First-principles data

compound  space group  system  theory  remark  result  expt.
orthorhombic AuCuSn$_{2}$  Imm2  -3% (100) biaxial strain  DFT-PBE  -  average volume per atom 21.0 A^3/atom  -
trigonal PbSbAsO$_{6}$  P312  +2% (0001) biaxial strain, out-of-plane dimension fixed  WC  -  calculated band gap E$_{g}$ 1.48 eV  -
alpha-Ti  P6$_{3}$/mmc  -  DFT-PBEsol  -  minimum optical phonon frequency ω$_{min}$ at the Γ point (imaginary modes negative) 126.7 cm-1  -
InS  -  two-dimensional (2D) nanosheet, uniaxial strain of +0.75% in the sheet plane, transverse to the shortest primitive vector  DFT-PBEsol  -  strain energy 0.172 meV per atom; uniaxial stress as force per unit width (positive for tension) 0.432 N/m  -
GeSi2N4  R3m  -2.4% uniaxial strain along [1-100]  HSE06@PBE  -  calculated direct band gap 3.791 eV  -
monoclinic ordered Ge$_{0.75}$Si$_{0.25}$O$_{2}$  C2/m  ε_[100] = -1.6%, uniaxial  hybrid DFT (HSE06)  -  calculated band gap E$_{g}$ 4.37 eV  -
tetragonal Ti$_{2}$ZrC$_{3}$  I4/mmm  -  DFT-PBEsol  -  N(E) within ~0.2 eV of E$_{F}$ 0.142 states/eV per atom; Drude ħω_p (rms average over x, y and z) 2.836 eV; ω$_{p}$ (basal plane) 2.778 eV; c-axis Drude plasma frequency 2.949 eV; ρ × λ (directional average) 33.20 10⁻¹⁶ Ω m²; in-plane ρ$_{0}$ × λ (⊥ c) 34.08 10⁻¹⁶ Ω m²  -
orthorhombic BaSi$_{6}$N$_{8}$  Imm2  under +3.6% shear between [001] and [010]  DFT (r2SCAN)  -  calculated band gap E$_{g}$ 3.77 eV  -
GeBi2Te4  -  sheet  DFT-PBEsol  without LO-TO splitting  highest Γ-point phonon frequency 180 cm-1  -
orthorhombic HfSiO$_{4}$  Fmmm  under uniaxial strain of -2.4% in the [010] direction, other dimensions fixed  DFT-PBEsol  -  hole effective mass (harmonic mean over directions) 1.792 m_e; strain energy 5.521 meV per atom; axial stress under uniaxial loading (tensile positive) -2.904 GPa  -
trigonal ordered PbSi$_{0.5}$Ge$_{0.5}$N$_{2}$  P3m1  -1% (0001) biaxial strain  PBE+D3(BJ)  -  lattice strain Δd/d$_{0}$ of the (0001) planes 0.200 %  -
monoclinic ordered SnSe$_{1.25}$S$_{0.75}$  Cm  -  LAK  -  average electron effective mass 0.36 m_e  -
In$_{3}$Al$_{2}$GaSe$_{4}$Te$_{2}$  -  two-dimensional (2D) nanosheet, uniaxial Δa/a$_{0}$ = +1.5%, with a the shortest lattice vector  DFT-PBEsol  -  lattice parameter along the a axis 4.025 Å; lattice constant b 20.41 Å; nearest-neighbor distance averaged over all atoms 2.531 Å; thickness d from the bottommost to the topmost atom 5.538 Å; shortest bond length from Ga to its first coordination sphere 2.435 Å; d$_{max}$ from Ga to its first coordination shell 2.606 Å  -
orthorhombic Pb$_{2}$Si  Imm2  ε_[100] = -0.75%, uniaxial  LAK  -  average volume per atom 36.2 A^3/atom  -
TaRe  P4/nmm  -  DFT (LDA)  -  N(E) within ~0.2 eV of E$_{F}$ 0.670 states/eV per atom; average v$_{F}$ 3.707 10⁵ m/s  -
CsYAg8  C2/m  -  DFT-PBE  -  average volume per atom 28.2 A^3/atom  -
rutile SnO2  P42/mnm  +0.75% uniaxial strain along [001]  DFT-PBE  -  calculated direct band gap 0.576 eV  unstrained SnO2 (P42/mnm): band gap = 3.6 eV (300 K, optical)
tetragonal ordered Sr$_{0.5}$Ca$_{0.5}$O  P4/mmm  -  PET-OMat-S (machine-learned potential)  -  bulk modulus K 92 GPa  -
rhombohedral ordered In$_{0.5}$Ga$_{1.5}$O$_{3}$  R3  ε_[0001] = -1.2%, uniaxial  GFN1-xTB (tight binding)  -  average volume per atom 11.0 A^3/atom  -
Hf$_{2}$ZrS$_{2}$Se$_{4}$  -  two-dimensional (2D) nanosheet, uniaxial strain of +1.5% in the sheet plane, transverse to the shortest primitive vector  DFT-PBEsol  -  ionization energy 5.66 eV  -
monoclinic PtPdSe$_{3}$S  P2$_{1}$  -  r²SCAN+rVV10  -  calculated direct band gap 0.805 eV  -
rhombohedral LiInPI  R3m  -  PET-OMat-S (machine-learned potential)  -  average volume per atom 26.6 A^3/atom  -
Sr  Im-3m  -0.8% biaxial strain in the (001) plane  DFT-PBE  -  N(E) within ~0.2 eV of E$_{F}$ 1.137 states/eV per atom  -
monoclinic AgCuGeTe$_{3}$  Cm  -  SevenNet-l3i5 (machine-learned potential)  -  bulk modulus K 43 GPa  -
orthorhombic CdAgCu  Imma  -1% (010) biaxial strain  DFT-PBEsol  -  N(E) within ~0.2 eV of E$_{F}$ 0.338 states/eV per atom; strain energy 1.175 meV per atom; average in-plane stress (tensile positive) -1.303 GPa  -
tetragonal ordered Ga$_{0.5}$Sc$_{0.5}$N  P-4m2  -  DFT-PBEsol  -  volumetric mass density 4.625 g/cm³; nearest-neighbor distance averaged over all atoms 2.005 Å; lattice parameter along the a axis 3.310 Å; lattice parameter c 4.677 Å; mean distance between the scandium site and the 4 closest atoms 2.071 Å  -
MoSeTe  -  sheet  MS2  -  E$_{vac}$ − E$_{F}$ 4.79 eV  -
rhombohedral HfSi$_{2}$N$_{4}$  R3m  -  DFT-PBEsol  -  volumetric mass density 6.781 g/cm³; nearest-neighbor distance averaged over all atoms 1.871 Å; lattice parameter along the a axis 5.757 Å; lattice parameter c 14.88 Å; d$_{avg}$ (Hf site to first-shell neighbours) 2.082 Å  -
orthorhombic CoCuSn$_{8}$  C222  -  SevenNet-l3i5 (machine-learned potential)  -  Hill shear modulus 9.78 GPa; aggregate Young's modulus Y (VRH) 27.61 GPa; Poisson's ratio ν$_{H}$ in the Hill approximation 0.412; speed of sound (longitudinal, polycrystalline) 2.957 km s⁻¹; aggregate shear-wave velocity V$_{S}$ 1.142 km s⁻¹; Debye temperature from elastic constants 134.1 K  -
ZrTiPd2Sn2  P-4m2  at 4 GPa  PET-MAD-S 1.6 (machine-learned potential)  without LO-TO splitting  highest Γ-point phonon frequency 237 cm-1  -
hexagonal NbMo$_{3}$N$_{4}$  P-6m2  -  DFT-PBE  doubtful: the average over energy may be far from the value at the Fermi level itself, and can even change the other way  N(E) within ~0.4 eV of E$_{F}$ 0.457 states/eV per atom  -
hexagonal Mg$_{2}$Hf$_{3}$O$_{8}$  P6$_{3}$mc  -  DFT-PBE  doubtful  hole effective mass (harmonic mean over directions) 3.535 m_e  -